Task: estimate the r²SCAN+SOC result for Y4SeO2 (space group R-3m) (+0.5% biaxial strain in the (11-20) plane).
Answer: density of states within about 0.2 eV of the Fermi level 0.433 states/eV per atom

Q: What does PET-OMat-S (machine-learned potential) give for ZrTaFe3Co (space group R3m)?
A: The formation energy is -0.23 eV/atom.

Q: What does DFT (PBEsol) give for Hf4Ta4Ti7Mn (space group P-43m)?
A: The density of states within about 0.4 eV of the Fermi level is 1.582 states/eV per atom.

Task: estimate the DFT (PBEsol) result for ZnGaNO (space group Pca21) (-1.5% uniaxial strain along [100]).
Answer: mean electron effective mass 0.16 m_e

Experimentally, Ta3N5 (Cmcm) has a volume of 12.73 Å³/atom (diffraction).
Task: estimate the DFT (PBEsol) result for Ta3N5 (tantalum(V) nitride) (space group Cmcm).
Answer: volume 12.7 Å³/atom

Task: estimate the HSE06 hybrid DFT result for Cu2AlGaSSe3 (space group P1).
Answer: mean electron effective mass 0.16 m_e

Task: estimate the HSE06 hybrid DFT result for SnCdSeTe (space group R3m) (remark: doubtful: it includes the strain energy of another functional's geometry).
Answer: formation energy -0.41 eV/atom

When UAs (Fm-3m) is measured, the ordered moment is 2.2 μB (NaCl type, for U, type IA phase, below 63 K).
Q: What does PBEsol+SOC give for UAs (space group Fm-3m)?
A: The density of states within about 0.2 eV of the Fermi level is 3.224 states/eV per atom, the largest spin moment on one atom is 1.562 μB and the largest orbital moment on one atom, in size is 2.395 μB.

Task: estimate the HSE06 hybrid DFT result for hexagonal lanthanum(III) oxide (space group P-3m1) (+1.8% shear strain between [11-20] and [1-100]).
Answer: mean distance to the nearest neighbour 2.424 Å, shortest distance from La to its first shell of neighbours 2.355 Å and longest distance from La to its first shell of neighbours 2.748 Å

Experimentally, ScOF (P21/c) has a volume of 11.46 Å³/atom (diffraction).
Q: What does r2SCAN meta-GGA give for monoclinic scandium oxyfluoride?
A: The volume is 11.5 Å³/atom.

Q: What does HSE06+D3 give for C4H6Cl10Ge4 (space group P-1)?
A: The mean electron effective mass is 1.45 m_e.

Q: What does DFT (PBEsol) give for InGa3Sb3As (space group R3m) (-1% uniaxial strain along [11-20])?
A: The calculated band gap is 0.00 eV.

Q: What does DFT (PBEsol) give for CsIO3 (cesium iodate) (space group R3m) (-2.4% biaxial strain in the (0001) plane) (remark: doubtful: two programs disagree under PBEsol)?
A: The mean electron effective mass is 0.45 m_e.

Q: What does revTPSS give for W2Re2S5Te3 (space group P3m1) (+2% biaxial strain in the (0001) plane, other dimensions held)?
A: The density of states within about 0.4 eV of the Fermi level is 0.407 states/eV per atom.

Q: What does DFT (PBEsol) give for Ti2PSn (space group P63/mmc)?
A: The volume is 17.5 Å³/atom.

Experimentally, Ga2S3 (monoclinic, Cc) at ambient pressure has a band gap of 3.05 eV (single crystal, 300 K, thermoreflectance).
Task: estimate the HSE06+D3(BJ) result for Ga2S3 (space group R-3m) (at 1.5 GPa).
Answer: calculated band gap 0.82 eV